{"formula": "ordered Cd₀.₅Zn₀.₅Se", "sg": "R3m", "xc": "PET-OMat-S (machine-learned potential)", "volume [Å³ per atom]": 27}
{"formula": "ordered Ge₀.₅Sn₀.₅O₂", "sg": "Cmmm", "xc": "DFT-PBEsol", "volume [Å³ per atom]": 11}
{"formula": "Ni2Cu5", "sg": "C2/m", "xc": "PET-OMat-S (machine-learned potential)", "volume [Å³ per atom]": 11}
{"formula": "NiCoSi₄", "sg": "C2/m", "xc": "DFT-PBEsol", "volume [Å³ per atom]": 13}
{"formula": "In₈AsP₃Sb₄", "sg": "P3m1", "xc": "DFT-PBE", "volume [Å³ per atom]": 32}
{"formula": "Te7Se5", "sg": "P1", "xc": "r²SCAN+D3(BJ)-ATM", "remark": "doubtful: it relaxed to a cell whose proportions differ from the given one's by over 8%", "volume [Å³ per atom]": 32}
{"formula": "VHfO₄", "sg": "Cmmm", "xc": "SevenNet-l3i5 (machine-learned potential)", "volume [Å³ per atom]": 11}
{"formula": "TiLi₂O₃", "sg": "Immm", "xc": "MACE-MPA-0 (machine-learned potential)", "volume [Å³ per atom]": 9, "experiment": "TiLi2O3 (C2/c): volume 8.86 Å³/atom (diffraction)"}
{"formula": "InGaO₃", "sg": "R32", "xc": "SevenNet-l3i5 (machine-learned potential)", "volume [Å³ per atom]": 12, "experiment": "InGaO3 (P63/mmc): volume 11.42 Å³/atom (diffraction)"}
{"formula": "Al₅GaAsP₅", "sg": "Cm", "xc": "DFT-PBE", "volume [Å³ per atom]": 17}
{"formula": "SnCs₂BrCl₅", "sg": "I4mm", "xc": "DFT-PBEsol", "volume [Å³ per atom]": 32}
{"formula": "Sn₃TiS₇Se", "sg": "Cm", "xc": "r²SCAN+D3(BJ)", "volume [Å³ per atom]": 23}
{"formula": "theta-TaN", "sg": "P-6m2", "xc": "DFT-PBEsol", "volume [Å³ per atom]": 11, "experiment": "volume 10.78 Å³/atom (diffraction)"}
{"formula": "Ga₃AlZnCdO₈", "sg": "R3m", "xc": "DFT (LDA)", "volume [Å³ per atom]": 10}
{"formula": "β-Si3N4", "sg": "P63/m", "xc": "DFT-PBE", "volume [Å³ per atom]": 11, "experiment": "volume 10.40 Å³/atom (295 K, diffraction)"}
{"formula": "Sc3GaN4", "sg": "C2/m", "xc": "SevenNet-0 (machine-learned potential)", "volume [Å³ per atom]": 11}
{"formula": "WTiZrHfSi₈", "sg": "P2", "xc": "DFT-PBE", "volume [Å³ per atom]": 15}
{"formula": "K₂TeO₃", "sg": "P3̄", "xc": "DFT-PBEsol", "volume [Å³ per atom]": 20, "experiment": "volume 20.11 Å³/atom (diffraction)"}
{"formula": "ordered Ga₀.₅Al₀.₅N", "sg": "P3m1", "xc": "SevenNet-l3i5+D3(BJ) (machine-learned potential)", "volume [Å³ per atom]": 11}
{"formula": "TlCsF₃", "sg": "Fm3̄m", "xc": "PET-OMAD-S (machine-learned potential)", "volume [Å³ per atom]": 22}
{"formula": "LaYO3", "sg": "P3m1", "xc": "DFT-PBEsol", "volume [Å³ per atom]": 15}
{"formula": "Ga₄RbCs₃S₈", "sg": "C2", "xc": "DFT-PBE", "volume [Å³ per atom]": 32}
{"formula": "rock-salt LaP", "sg": "Fm3̄m", "xc": "PET-OMat-S (machine-learned potential)", "volume [Å³ per atom]": 28, "experiment": "volume 27.34 Å³/atom (diffraction)"}
{"formula": "CuPt-ordered InSb₀.₅As₀.₅", "xc": "MACE-MPA-0+D3(BJ) (machine-learned potential)", "volume [Å³ per atom]": 32}